Calculated properties

- Y2ScRh3, (010)-oriented slab, ≈14-Å-thick layer, film plane {110} in the underlying cubic frame: hybrid DFT (HSE06) (remark: doubtful) mean density of states in a window of roughly ±0.2 eV centred on E_F 0.481 states/eV per atom
- tetragonal BaAu2InBi (space group I-4m2), Ga_{In}, 1 in every 5 substituted: optPBE-vdW ΔE_sub 0.11 eV
- tetragonal Y2Pt3CuGe4 (space group P-4m2), Y_{Pt}^{×} (5-fold site), vs. pure elements, 30 atoms/cell: optB88-vdW (remark: doubtful: it includes the strain energy of another functional's geometry) formation energy E_f 2.77 eV
- trigonal CaGeSeO6 (space group P312), (11-20) face, t_film = 9.8 Å: DFT-PBEsol electron affinity 5.18 eV
- perovskite YRuO3: DFT-PBEsol bulk modulus 208 GPa
- Sc2Ni6Si, (0001) film, about 11 Å thick (on the ordered crystal's own axes), with Fe for the outermost Ni: DFT-PBEsol work function φ 4.76 eV
- rhombohedral Au2Sn3 (space group R-3c), Cd_{Au}, 1 in every 12 substituted: DFT (r2SCAN) mean density of states in a window of roughly ±0.4 eV centred on E_F 0.417 states/eV per atom
- V5Au (space group Cmmm), neutral V-on-Au antisite, 24-atom cell, Au-rich: PET-MAD-S 1.6 (machine-learned potential) formation energy E_f -0.11 eV
- rhombohedral titanium(I) fluoride (TiF) (space group R-3m): HSE06+D3(BJ) calculated band gap 0.00 eV
- trigonal Hg5ZnS6 (space group P3m1), Ag_{Hg} (site 2 of 5), 1 in every 20 substituted: optB88-vdW (remark: doubtful: the moment doesn't fit the electron count, so bands are partly filled on this k-mesh) net spin magnetization integrated over the cell 0.600 μB, maximum spin magnetic moment on a single atom 0.068 μB
- double perovskite Ba2YMoO6, (110) face, t_film = 8.8 Å: hybrid DFT (HSE06) work function φ 2.82 eV
- cubic Ti4Ir7Ge6 (space group Im-3m), Ge_{Ir}^{×} (6-fold site), 34-atom host supercell: DFT (r2SCAN) average nearest-neighbor outward relaxation at the defect site 0.040 Å, displacement d_max of the most displaced host atom 0.040 Å
- Na3Bi (space group P-3c1), (10-11) surface, 10.3 Å film: vdW-DF2 electron affinity 3.55 eV
- orthorhombic Ba2Ta5Nb3O12 (space group Fmmm): DFT-PBEsol mean density of states in a window of roughly ±0.4 eV centred on E_F 0.228 states/eV per atom, mixing enthalpy with respect to P4/mmm BaNb4O6 and P4/mmm BaTa4O6 -6.075 meV per atom
- L12 TaRh3 (space group Pm-3m), (111) face, t_film = 17.8 Å: DFT-PBEsol mean density of states in a window of roughly ±0.2 eV centred on E_F 0.729 states/eV per atom
- tetragonal YbGdCu4 (space group I-4m2): DFT (r2SCAN) mean atomic volume 16.4 Å³ per atom
- orthorhombic Cu3AsTe4 (space group Pmn2_1), (010) face, t_film = 14.3 Å: hybrid DFT (HSE06) calculated band gap 0.00 eV
- monoclinic Ru6CuRhAl16 (space group C2/m): MS-PBEl (remark: doubtful: it includes the strain energy of another functional's geometry) formation energy from the elements -0.65 eV per atom
- monoclinic KRhSe2 (space group C2/m): DFT-PBEsol elastic stiffness constant C44 27.17 GPa, polycrystalline Poisson's ratio ν (Hill average) 0.276, longitudinal acoustic velocity (polycrystalline average) 4.253 km/s, transverse sound velocity v_t of the polycrystalline aggregate 2.366 km/s, Θ_D (elastic) 277.6 K
- orthorhombic Ga3Al4As6Sb (space group Imm2), Al_{i}^{×}, vs. pure elements, 28 atoms/cell: DFT-PBEsol formation energy E_f 2.38 eV
- cubic MgIrCoAl (space group F-43m), (110) face, t_film = 8.4 Å: hybrid DFT (HSE06) (remark: doubtful) work function φ 4.17 eV
- rhombohedral Ca4IrO6 (space group R-3c): hybrid DFT (HSE06) calculated widest band gap in the vicinity of the Fermi level 2.705 eV, calculated energy of the lowest unoccupied state relative to the highest occupied state 0.988 eV, maximum spin magnetic moment on a single atom 0.691 μB; vs experiment: ordered moment = 0.42 μB (for Ir, taking the moments' arrangement from a calculation, at 4 K, by neutron diffraction, on a powder)
- Sc4Co2Au, (0001)-oriented slab, roughly 14 angstroms thick, using the ordered phase's crystallographic axes, outermost scandium atoms replaced by titanium: DFT-PBEsol (remark: doubtful) net magnetic moment μ 0.06 μB per atom
- Cu2In2SeS3 (space group C2): hybrid DFT (HSE06) m_e* 0.13 mₑ
- monoclinic Te3SeO8 (space group C2): MACE-MPA-0 (machine-learned potential) formation energy from the elements -1.11 eV per atom
- trigonal CdCo2F6 (space group P-31m), (11-20) face, t_film = 10.3 Å: DFT-PBEsol maximum spin magnetic moment on a single atom 2.602 μB
- tetragonal LiSrBi (space group P4/nmm), (100) face, t_film = 12.0 Å: MVS ionization energy 3.70 eV
- orthorhombic CsNa2CuO2 (space group Fmmm): hybrid DFT (HSE06) calculated band gap 3.45 eV
- hexagonal Rh5Pt (space group P-62m), Rh_{Pt}^{×}, 36-atom cell, Rh-rich growth conditions: hybrid DFT (HSE06) (remark: doubtful: it includes the strain energy of another functional's geometry) formation energy E_f 0.61 eV
- tetragonal Ti3Co2 (space group P4/mmm), (110) face, t_film = 8.3 Å: DFT (r2SCAN) (remark: doubtful) average nearest-neighbor distance ⟨d_NN⟩ 2.504 Å, film thickness (nucleus to nucleus) 6.442 Å, separation of the closest pair of atoms 2.391 Å
- monoclinic Nb2Mo2CN3 (space group P2/m), (110) face, t_film = 5.1 Å: HSEsol work function φ 3.73 eV
- tetragonal RuGeSi (space group P4/nmm), (001) face, t_film = 10.7 Å: WC (remark: doubtful) mean density of states in a window of roughly ±0.2 eV centred on E_F 0.324 states/eV per atom